- tetragonal BaMgBiF (space group No. 129): GGA-PBEsol (remark: without LO-TO splitting) ω_max(Γ) 267 cm-1
- hexagonal SrRu₂O₆ (space group No. 193): MACE-MPA-0 (machine-learned potential) (remark: without LO-TO splitting) ω_max(Γ) 534 cm-1; vs measured: SrRu2O6 (layered hexagonal, Ru honeycomb, P-31m): highest zone-centre phonon = 632.5 cm⁻¹ (powder, 300 K, polarized Raman)
- monoclinic Sc₃Te₂Se₂ (space group No. 12): MACE-MPA-0 (machine-learned potential) (remark: without LO-TO splitting) ω_max(Γ) 212 cm-1
- monoclinic Hg₂Zn₃Se₃Te₂ (space group No. 8): Stillinger-Weber (force field) (remark: without LO-TO splitting) ω_max(Γ) 310 cm-1